Calculated properties

Crystal; Symmetry; Case; Method; Result; lab value
RbY2TlSe4; P-6m2; +2% biaxial strain in the (11-20) plane; DFT-r2SCAN; average volume per atom 30.7 Å³/atom; -
orthorhombic CsLiFeS2; No. 67; magnetic ordering: UUD; DFT-PBEsol; mean nearest-neighbour distance 2.585 Å; -
cubic Xe (xenon); No. 225; under an applied pressure of 4.5 GPa; HSE06+D3; effective mass of electrons 0.44 m_0; -
monoclinic NO (nitrogen(II) oxide); No. 14; -; rev-vdW-DF2; calculated energy gap 2.99 eV; -
In2Al2NP3; P3m1; -; LAK; average volume per atom 21.0 Å³/atom; -
monoclinic ZrCo3Ge2Si2; No. 6; -; r2SCAN+rVV10; average volume per atom 13.5 Å³/atom; -
hexagonal Ti6AlPb; No. 187; -; DFT-PBEsol; average volume per atom 17.1 Å³/atom; -
tetragonal CoAu5; No. 123; -; DFT (LDA); "N(E) within ~0.2 eV of EF 0.777 states/eV per atom; electron spin polarization in an energy window around EF -66.89 %; maximum spin magnetic moment on a single atom 1.665 Bohr magnetons; E_MCA (positive: easy axis, negative: easy plane) 0.054 meV atom⁻¹; Ku 0.544 MJ/m³; orbital magnetic moment of the most magnetic element 0.063 Bohr magnetons"; -
trigonal In4Ga2Se5S; No. 156; -; vdW-DF; effective mass of electrons 0.13 m_0; -
1T-stannic selenide; No. 164; -; r2SCAN+rVV10; calculated energy gap 0.90 eV; band gap = 1.0 eV (1T layered hexagonal (trigonal), optical absorption)
trigonal InB7P6As2; No. 156; +1.6% (0001) biaxial strain; PBEsol+D3(BJ); N(E) within ~0.4 eV of EF 0.120 states/eV per atom; -
W2InC; P63/mmc; -; MS-PBEl; formation energy from the elements 0.27 eV per atom; -